First-principles data

* RuIrSi4 [R-3m]: DFT-PBE cell volume per atom 15.5 Å³ per atom
* HfO₆Sr₂Zr [I4/m], (001) biaxial strain, ε = +0.8%: MACE-MPA-0 (machine-learned potential) cell volume per atom 14.3 Å³ per atom
* BiO₆RuSc₂ [R3]: AM05 cell volume per atom 12.5 Å³ per atom
* gamma-HTi [P4₂/mmc], (001) biaxial strain, ε = -1.2%: DFT-r2SCAN cell volume per atom 9.8 Å³ per atom
* HfI4 [P2/c]: rev-vdW-DF2 cell volume per atom 41.2 Å³ per atom [expt.: HfI4 (C2/c): volume = 40.23 Å³/atom (diffraction)]
* CoFe [Pm3̄m], ε_[111] = -1%, uniaxial: EAM (force field) cell volume per atom 11.3 Å³ per atom [expt.: unstrained CoFe (Pm-3m): volume = 11.66 Å³/atom (diffraction)]
* AgCu2Ge [F-43m], at 6 GPa: DFT-r2SCAN cell volume per atom 13.6 Å³ per atom
* AlInN₃Sc [Imm2], ε_[100] = -1%, uniaxial: DFT-PBE cell volume per atom 11.0 Å³ per atom
* F₇Rb₃Ti [P4/mbm], ε_[100] = -1.5%, uniaxial: PET-OMAD-S (machine-learned potential) cell volume per atom 17.6 Å³ per atom [expt.: unstrained F7Rb3Ti (P4/mbm): volume = 18.28 Å³/atom (diffraction)]
* AlB2Sb3 [P-6m2]: PBE+D3(BJ) cell volume per atom 21.9 Å³ per atom
* AlB5N6 [Amm2], at 1 GPa: GFN1-xTB (tight binding) cell volume per atom 10.0 Å³ per atom
* Hf₂O₈TiZr [I4̄2m], (001) biaxial strain, ε = +3%: MACE-MPA-0 (machine-learned potential) cell volume per atom 11.7 Å³ per atom
* LaO₄Ta [P4̄m2], under 4.5 GPa: DFT-PBE cell volume per atom 12.4 Å³ per atom [expt.: LaO4Ta (Cmc21) at ambient pressure: volume = 13.70 Å³/atom (diffraction)]
* rhombohedral BaO₃Ti, (0001) biaxial strain, ε = +1.5%: DFT-PBEsol cell volume per atom 13.2 Å³ per atom [expt.: unstrained BaO3Ti (R3m): volume = 12.83 Å³/atom (diffraction)]
* C₅Ta₃W₂ [R3̄m], under 2 GPa: DFT-r2SCAN cell volume per atom 10.8 Å³ per atom
* CoNiCuAl3 [Cmcm], at 9 GPa: PET-OMAD-S (machine-learned potential) cell volume per atom 11.5 Å³ per atom